DFT results

Task: estimate the PBEsol result for GaN (gallium nitride) (space group P42/mnm).
Answer: average volume per atom 11.9 A^3/atom
When GaN (P63mc) is measured, the volume is 11.52 Å³/atom (diffraction).